Computed values

La6Ru3Au (P21/m)
functional: r²SCAN
ΔE_f: -0.39 eV/atom

B20 RhSi (P213)
functional: r²SCAN
Drude plasma frequency: 1.44 eV
rms Fermi velocity ⟨v_F²⟩^(1/2): 2.85 ×10⁵ m/s
electrical resistivity times electron MFP: 77.2 ×10⁻¹⁶ Ω m²
experiment: plasma energy 1.39 eV (give or take 0.08, from 10 to 295 K, by optical reflectivity, on a single crystal)

Hf₂N₃Ti (No. 71)
functional: r²SCAN
Bader volume averaged over Hf sites: 10.6 Å³
Bader volume averaged over Ti sites: 8.8 Å³
Bader volume averaged over N sites: 12.1 Å³

Rb2SrCd2S4 (C2/m)
functional: r2SCAN+rVV10
4p orbital population per Rb atom (occupied states): 6.0
normalized first moment of the occupied Rb 4p projected density of states about the VBM: -10.42 eV
4d orbital population per Cd atom (occupied states): 10
normalized first moment of the occupied Cd 4d projected density of states about the VBM: -7.90 eV
3p orbital population per S atom (occupied states): 5.3
normalized first moment of the occupied S 3p projected density of states about the VBM: -1.53 eV

Cu₃Zn₉Zr₂ (No. 63)
functional: r²SCAN
V_zz(Zr): -1.00 ×10²¹ V/m²
η_Q(Zr): 0.65
absolute value of the nuclear quadrupole coupling constant of zirconium: 4.26 MHz
frequency of the uppermost Zr NQR line: 1.20 MHz

TiYZn₄ (No. 216)
functional: r²SCAN
interband part of Im ε(ω) at a photon energy of 0.5 eV: 51
interband part of Im ε(ω) at a photon energy of 0.75 eV: 49
interband part of Im ε(ω) at a photon energy of 1 eV: 29
interband part of Im ε(ω) at a photon energy of 1.25 eV: 28
interband part of Im ε(ω) at a photon energy of 1.5 eV: 24
interband part of Im ε(ω) at a photon energy of 2 eV: 13

CrIr₂Ta (No. 123)
functional: r²SCAN
Bader volume averaged over Ta sites: 12.2 Å³
Bader volume averaged over Cr sites: 9.8 Å³
Bader volume averaged over Ir sites: 18.7 Å³

Al₁₃Mg₁₆ (No. 160)
functional: r²SCAN
mean Bader effective charge Q_B of Mg: 1.38 e
mean Bader effective charge Q_B of Al: -1.70 e

Zr4PdAg (P4/mmm)
functional: r²SCAN
interband part of Im ε(ω) at a photon energy of 0.5 eV: 41
interband part of Im ε(ω) at a photon energy of 0.75 eV: 52
interband part of Im ε(ω) at a photon energy of 1 eV: 42
interband part of Im ε(ω) at a photon energy of 1.25 eV: 30
interband part of Im ε(ω) at a photon energy of 1.5 eV: 32
interband part of Im ε(ω) at a photon energy of 2 eV: 29

CuPd₂Sc (No. 123)
functional: r²SCAN
mean Bader effective charge Q_B of Sc: 1.64 e
mean Bader effective charge Q_B of Pd: -0.75 e
mean Bader effective charge Q_B of Cu: -0.14 e

K₃Mn₂S₄ (No. 15)
functional: r2SCAN+rVV10
minimum Mn–S interatomic distance: 2.33 Å
minimum K–S interatomic distance: 3.09 Å

CrIr₈ (No. 139), 193Ir Mössbauer spectroscopy
functional: r²SCAN
average isomer shift relative to Ir metal: 0.29 mm/s